When HfTa₂C₃ in P-3m1 is calculated with DFT (PBEsol), the ΔH_f is -0.8 eV/atom.

We ran PBE+D3 on TlGaSeTe in P-3m1 (remark: doubtful: it includes the strain energy of another functional's geometry) and found that its ΔH_f is -0.2 eV/atom.

We ran DFT (PBE) on HfSnC₂ in Cm and found that its ΔH_f is 0.2 eV/atom.

We ran PET-MAD-S 1.6 (machine-learned potential) on Pt₆GeGa₂ in P-6 and found that its ΔH_f is -0.5 eV/atom.

We ran PBE+D3(BJ) on wurtzite GaAs in P63mc (remark: doubtful: it includes the strain energy of another functional's geometry) and found that its ΔH_f is -0.3 eV/atom. Experiment gives GaAs (F-43m) a formation enthalpy of -0.368 eV/atom (298 K).

When In3AlP3Sb in Aem2 is calculated with PET-MAD-S 1.6 (machine-learned potential), the ΔH_f is -0.4 eV/atom.

We ran DFT (PBEsol) on NiCu in P4/nmm and found that its ΔH_f is 0.0 eV/atom.

When TiVGeSi₃ in C2 is calculated with PET-MAD-S 1.6 (machine-learned potential), the ΔH_f is -0.4 eV/atom.

We ran DFT (PBEsol) on a 2D slab of 6H-cadmium iodide in P-3m1 (1 layer) (remark: doubtful: it includes the strain energy of another functional's geometry) and found that its ΔH_f is -0.8 eV/atom.

When low-temperature Ni₃Sn₂ is calculated with DFT (PBEsol), the ΔH_f is -0.3 eV/atom. Experiment gives Ni3Sn2 (γ) a formation enthalpy of -192.3 kJ/mol, or -0.3986 eV/atom.

When SbVSe₄ in P2/m is calculated with PBE+D3(BJ), the ΔH_f is -0.4 eV/atom.

We ran AM05 on Sr₂AgO₄ in I4/mmm and found that its ΔH_f is -1.7 eV/atom.

When SnGe₄Si in P3m1 is calculated with PET-MAD-S 1.6 (machine-learned potential), the ΔH_f is 0.1 eV/atom.

We ran MACE-MPA-0 (machine-learned potential) on Ta₂SeS₄ in C2/m (remark: doubtful: it includes the strain energy of another functional's geometry) and found that its ΔH_f is -0.7 eV/atom.

We ran AM05 on Ga3As2Sb in P3m1 (remark: doubtful: it includes the strain energy of another functional's geometry) and found that its ΔH_f is -0.2 eV/atom.

We ran DFT (PBEsol) on TiIrO4 in P21/c and found that its ΔH_f is -1.8 eV/atom.

We ran PET-OMat-S (machine-learned potential) on Ir4Ni4Ge3Si5 in Pm and found that its ΔH_f is -0.5 eV/atom.

When Ge3C in P-6m2 is calculated with revPBE (remark: doubtful: it includes the strain energy of another functional's geometry), the ΔH_f is 0.6 eV/atom.

When γ-aluminum hydride is calculated with DFT (PBE) (remark: doubtful: it includes the strain energy of another functional's geometry), the ΔH_f is 0.0 eV/atom. Experiment gives it a formation enthalpy of -7.1 kJ/mol (powder, DSC).

We ran DFT (PBEsol) on Pt₁₀TlInAsP in Pmm2 and found that its ΔH_f is -0.3 eV/atom.

When PdNi₃GeSi in P2₁/m is calculated with DFT (PBE), the ΔH_f is -0.4 eV/atom.

When CoCuAl₂ in P4/mmm is calculated with rev-vdW-DF2 (remark: doubtful: it includes the strain energy of another functional's geometry), the ΔH_f is -0.4 eV/atom.

When Mg2Zn3CdO6 in Cm is calculated with DFT (PBEsol), the ΔH_f is -1.8 eV/atom.

When Pb2SSe in R-3m is calculated with r2SCAN+rVV10 (remark: doubtful: it includes the strain energy of another functional's geometry), the ΔH_f is -0.7 eV/atom.

When InB₂P₃ in Imm2 is calculated with PET-OMAD-S (machine-learned potential), the ΔH_f is -0.1 eV/atom.

We ran r2SCAN meta-GGA on TiSnS₄ in P2/m (remark: doubtful: it includes the strain energy of another functional's geometry) and found that its ΔH_f is -0.9 eV/atom.

When TaMoS₄ in Cm is calculated with revPBE (remark: doubtful: it includes the strain energy of another functional's geometry), the ΔH_f is -0.8 eV/atom.

We ran DFT (PBE) on nickel germanide in Pmmn and found that its ΔH_f is -0.2 eV/atom.

When a 2D slab of SnGeS₂Se₂ in C2/m (1 layer) is calculated with rev-vdW-DF2, the ΔH_f is -0.2 eV/atom.

We ran DFT (PBEsol) on Cd6ZnHg3Se2Te8 in C2 and found that its ΔH_f is -0.3 eV/atom.

When zinc rhodium oxide spinel is calculated with DFT (PBE), the ΔH_f is -0.9 eV/atom.

We ran DFT-LDA on MgZnSi2O6 in Cm (remark: doubtful: it includes the strain energy of another functional's geometry) and found that its ΔH_f is -2.8 eV/atom.